First-principles data

Task: estimate the DFT (PBEsol) result for Au3Al3Se5S (Cm, no. 8).
Answer: mean atomic volume 21.9 Å³/atom

Task: estimate the r2SCAN meta-GGA result for Al7As5Sb2 (Imm2, no. 44).
Answer: enthalpy of formation -0.50 eV atom⁻¹

Task: estimate the r2SCAN meta-GGA result for the (100) surface of CrSnO4 (I-4m2) (3.8 Å film).
Answer: largest atomic spin magnetic moment 1.655 Bohr magnetons

Task: estimate the DFT (PBEsol) result for BaCaRu3O10 (Cm, no. 8).
Answer: total magnetic moment per atom 0.04 μB/atom

Task: estimate the SCAN+rVV10 result for a sheet of HfTiS2Se2 (C2/m) (2 layers).
Answer: ionisation energy 5.82 eV

Task: estimate the MS-PBEl result for PuRh3 (R-3m).
Answer: calculated VBM–CBM gap 0.00 eV
In experiments on PuRh3 (AuCu3 type, Pm-3m), the band gap is 0 eV (metallic, no gap).

Q: What does HSE06 hybrid DFT give for titanium-site copper in NiAs-type titanium(II) selenide (P63/mmc, no. 194) (1 in every 18 substituted) (remark: doubtful: it includes the strain energy of another functional's geometry)?
A: The substitution energy E_sub is 1.96 eV.

Task: estimate the DFT (PBEsol) result for In3Te2 (R-3m, no. 166) (remark: without LO-TO splitting).
Answer: top zone-centre optical mode 118 1/cm

Q: What does MACE-MPA-0 (machine-learned potential) give for the (11-20) surface of IrRhNi2Al4 (R-3m) (6.2 Å film)?
A: The surface energy per unit area is 1.51 J/m².

Task: estimate the optB88-vdW result for copper-site palladium in chalcopyrite copper aluminum selenide (1 in every 16 substituted).
Answer: total spin moment per cell 0.984 Bohr magnetons and largest atomic spin magnetic moment 0.413 Bohr magnetons

Task: estimate the r2SCAN meta-GGA result for tin-site tungsten in IrSn2 (Fm-3m, no. 225) (1 in every 16 substituted).
Answer: mean density of states in a window of roughly ±0.4 eV centred on EF 0.345 states/eV per atom

Task: estimate the vdW-DF-cx result for neutral gallium on the bismuth site in BiGaSnTe (R3m, no. 160) (supercell size: 28 atoms, reference: pure elements) (remark: doubtful: it includes the strain energy of another functional's geometry).
Answer: energy of formation 0.58 eV

Q: What does DFT-LDA give for CaAgP (P-62m, no. 189)?
A: The mean atomic volume is 18.6 Å³/atom.
In the lab, it shows a volume of 19.93 Å³/atom (diffraction).

Q: What does r2SCAN meta-GGA give for the (110) Hf2MoRu surface (P4/mmm, no. 123) (6.8 Å thin film)?
A: The E_vac − EF is 4.36 eV.

Task: estimate the r2SCAN+D3(BJ)-ATM result for a neutral lanthanum vacancy defect (site 2 of 3) in La6OsI10 (P-1, no. 2) (34-atom supercell).
Answer: total spin moment per cell 1 Bohr magnetons and largest atomic spin magnetic moment 0.073 Bohr magnetons

Q: What does r2SCAN+D3(BJ) give for Y7Pd2Se2 (Imm2, no. 44)?
A: The mean density of states in a window of roughly ±0.4 eV centred on EF is 0.824 states/eV per atom.